Calculated properties

- rhombohedral Ta2NbWC3 [R3m]: r2SCAN atomic volume 12.0 Å^3/atom
- cubic PbFeO3 [Pm-3m]: WC atomic volume 11.3 Å^3/atom
- tetragonal BaYSe2F [P4/mmm]: PET-MAD-S 1.6 (machine-learned potential) atomic volume 27.4 Å^3/atom
- orthorhombic CaPtPb2O6 [Cmmm]: MACE-MPA-0 (machine-learned potential) atomic volume 14.9 Å^3/atom
- SrCa4Bi2O2 [Pmm2]: HSE06 atomic volume 25.2 Å^3/atom
- alpha-SnS [Pnma], -3.6% biaxial strain in the (010) plane: r2SCAN atomic volume 24.2 Å^3/atom; vs experimental value: unstrained SnS (Pnma): volume 24.31 Å³/atom (diffraction)
- BaIr2BAs [I4mm]: optB86b-vdW atomic volume 19.2 Å^3/atom
- Ru3NiAl4 [Pmmm]: MACE-MPA-0 (machine-learned potential) atomic volume 13.2 Å^3/atom
- orthorhombic Ta2HfW5 [Pmm2]: r2SCAN+SOC atomic volume 17.2 Å^3/atom
- cubic IrCu3 [Pm-3m]: SCAN+rVV10 atomic volume 11.8 Å^3/atom
- tetragonal Cs2SnCl2Br2 [I4/mmm]: LDA atomic volume 35.7 Å^3/atom
- Si2SSe3 [Cm]: HSE06+D3 atomic volume 29.1 Å^3/atom
- orthorhombic Hf4N [Cmmm]: LDA atomic volume 17.6 Å^3/atom
- fluorite zirconium oxide: PBEsol atomic volume 10.8 Å^3/atom; vs experimental value: volume 11.34 Å³/atom (diffraction)
- trigonal ReMoS3Te [P3m1], P = 1.5 GPa: HSE06+D3(BJ) atomic volume 17.3 Å^3/atom
- hcp magnesium metal, under uniaxial strain of -3.6% in the [11-20] direction: r2SCAN+D3(BJ) atomic volume 21.5 Å^3/atom; vs experimental value: unstrained Mg (P63/mmc): volume 23.24 Å³/atom (diffraction)